Crystal, Space group, System, Functional, Result, experiment
Tl₂CuAsO₄, #4, -, DFT-r2SCAN, G-modulus 8 GPa; Young modulus 21 GPa, -
hcp Cd, #194, spin-orbit: if heavy, linear response in r2SCAN, λ_e-ph 1.00, "electron–phonon coupling constant 0.38 (by McMillan's formula, inverted McMillan formula from Tc and the Debye temperature)"
(001)-oriented C54 TiSi₂ surface, -, -, DFT-r2SCAN, work function 3.60 eV, TiSi2 (Fddd): work function 4.53 eV (photoemission in ultrahigh vacuum)
Cu₂Sb, #129, -, DFT-r2SCAN, mass per unit volume 8.51 g/cm³; energy above the lowest-energy combination of other phases 30 meV/atom; total DOS at the Fermi energy 0.27 per eV per atom, density 8.339 g/cm³
YSc2N3, P-3m1, -, DFT-r2SCAN, magnetic moment 0.00 μB/atom, -
ilmenite-type CuVO₃, #148, -, "derived from AMSET without the carriers' screening of phonons (r2SCAN's bands fitted to HSE06's, with spin-orbit coupling), and from the phonons' Boltzmann equation (r2SCAN+U)", peak n-type ZT at 300 K with the calculated lattice thermal conductivity 0.127, -
(210)-oriented AlTa₄Te₈ surface, #216, -, DFT-r2SCAN, surface energy σ 0.40 J m-2, -
rocksalt ScSe, #225, spin-orbit: if heavy, isotropic Eliashberg theory in r2SCAN, superconducting critical temperature T_c from the isotropic Eliashberg equations 10.1 K, -